In the lab, bulk Ca2CuO2Cl2 (I4/mmm) shows an optical gap of 2.04 eV (charge-transfer peak in steady-state reflectivity at room temperature).
Task: estimate the DFT (LDA) result for the (100) calcium copper oxychloride surface (I4/mmm) (9.5 Å film).
Answer: computed E_gap 0.00 eV

Task: estimate the DFT-PBEsol result for silver carbonate (P2_1/m).
Answer: Ag–neighbour distance averaged over the 3 closest atoms 2.263 Å

Task: estimate the DFT-PBEsol result for the (010) surface of příbramite (CuSbSe2) (Pnma) (8.1 Å film) (remark: doubtful: it includes the strain energy of another functional's geometry).
Answer: surface energy γ 0.42 J/m2

Q: What does DFT (r2SCAN) give for the (100) face of strontium palladium arsenide SrPd2As2 (I4/mmm) (4.4 Å film)?
A: The near-Fermi-level density of states (DOS, window half-width ≈ 0.2 eV) is 0.412 states/eV per atom.